dicalcium cuprate (Ca2CuO3) (space group Immm, #71)
functional: optB88-vdW
volume: 13 Å³ per atom
measured: volume = 12.56 Å³/atom (diffraction)

Ga2Ge2O7 (space group C2/c, #15)
functional: DFT (PBE)
volume: 13 Å³ per atom

anatase TiO2 (space group I41/amd)
functional: PET-MAD-S 1.6 (machine-learned potential)
volume: 11 Å³ per atom
measured: volume = 11.37 Å³/atom (298 K, diffraction)

SnGe2SeTe2 (space group P3m1, #156)
functional: PET-MAD-S 1.6 (machine-learned potential)
volume: 28 Å³ per atom

In2PAs (space group P3m1, #156)
functional: MACE-MPA-0+D3(BJ) (machine-learned potential)
volume: 27 Å³ per atom

Bi5SbNi6 (space group R32, #155)
functional: DFT (PBEsol)
volume: 19 Å³ per atom

hexagonal gallium phosphide
functional: GFN1-xTB (tight binding)
volume: 23 Å³ per atom
measured: GaP (F-43m): volume = 20.24 Å³/atom (diffraction)

Pb2SSe (space group Pmn2_1, #31)
functional: MACE-MPA-0 (machine-learned potential)
volume: 29 Å³ per atom

Hf3TiMo2N6 (space group P-62m)
functional: DFT-LDA
volume: 10 Å³ per atom

CoPtCu5 (space group Cm, #8)
functional: EAM (force field)
volume: 12 Å³ per atom

FeW7Ni2 (space group Amm2, #38)
functional: DFT (PBEsol)
volume: 14 Å³ per atom

orthorhombic palladium monosilicide
functional: WC
volume: 15 Å³ per atom
measured: volume = 14.51 Å³/atom (diffraction)